Calculated properties

| compound | space group | system | theory | remark | result | experiment |
|---|---|---|---|---|---|---|
| GePt8Sn | C2/m, monoclinic | - | WC | - | volume 17 Å³ per atom | - |
| CuNiO2 | C2/m, monoclinic | -0.5% (001) biaxial strain | PBEsol | without LO-TO splitting | highest zone-center phonon 443 cm⁻¹ | - |
| TaB4 | P63/mmc | - | HISS+SOC | - | density of states within about 0.2 eV of the Fermi level 0.174 states/eV per atom | - |
| B2 RuAl | Pm-3m | - | LDA | - | volume 13 Å³ per atom | volume = 13.39 Å³/atom (diffraction) |
| Ag2AuRbS2 | C2/m, monoclinic | -1.6% (010) biaxial strain | PBEsol | - | lowest optical phonon at the zone centre (negative if imaginary) 49.65 cm⁻¹; mean electronic relative permittivity 5.864; long-wavelength refractive index (mean over directions) 2.422 | - |
| Mg2CdZnO4 | P4mm | -1.5% biaxial strain in the (001) plane | HLE17 | - | computed band gap 1.5 eV | - |
| platinum manganese | Pmma, orthorhombic | - | r²SCAN | not the ground state; doubtful | formation energy -0.7 eV per atom | - |
| SSe5TiZr2 | Cm, monoclinic | - | r2SCAN+D3(BJ) | - | computed band gap 0.3 eV | - |